Q: What does DFT (PBEsol) give for gamma-TiAl [P4/mmm]?
A: The elastic constant C33 is 176 GPa, the elastic constant C44 is 120 GPa and the elastic constant C66 is 40.3 GPa.

Q: What does DFT-LDA give for fluorite-type LuH2 [Fm-3m]?
A: The volume is 9.9 Å³/atom.
Measurements on it find a volume of 10.62 Å³/atom (diffraction).